First-principles data

Task: estimate the HSE06 result for Ta2Pt3Se8 (space group No. 55).
Answer: calculated band gap 1.2 eV

Task: estimate the HSE06 result for Ca4Nb2O9 (space group No. 14).
Answer: calculated band gap 5.0 eV

Q: What does r2SCAN give for Sr2YTaO6 (space group Fm-3m)?
A: The calculated band gap is 4.1 eV.
Experiment gives Sr2YTaO6 (P21/c) a band gap of 4.7 eV (powder, diffuse reflectance).

Q: What does DD-r²SCANH with spin-orbit coupling give for LiGaO2 (space group Pna21)?
A: The calculated band gap is 6.9 eV.
In the lab, it shows a band gap of 5.2 eV.

Q: What does DD-RSH-CAM with spin-orbit coupling give for CsHg2I5 (space group No. 11)?
A: The calculated band gap is 2.9 eV.

Task: estimate the HSE06 result for HfSeS (space group No. 156).
Answer: calculated band gap 1.4 eV

Q: What does r²SCANh give for ZnGeAsP (space group No. 24)?
A: The calculated band gap is 1.7 eV.

Q: What does HSEsol give for TlAs3O8 (space group No. 147)?
A: The calculated band gap is 3.9 eV.

Q: What does HSE06 give for CdPt3O6 (space group Cmmm)?
A: The calculated band gap is 1.2 eV.

Q: What does PBEsol give for Y3Ni3Sb4 (space group No. 220)?
A: The calculated band gap is 0.0 eV.

Task: estimate the HSE06 result for Rb2ZnCl4 (space group Pnma).
Answer: calculated band gap 5.9 eV

Q: What does r²SCAN+D4 give for V2O5 (space group No. 12)?
A: The calculated band gap is 2.0 eV.
In the lab, V2O5 (Pmmn) shows a band gap of 2.17 eV.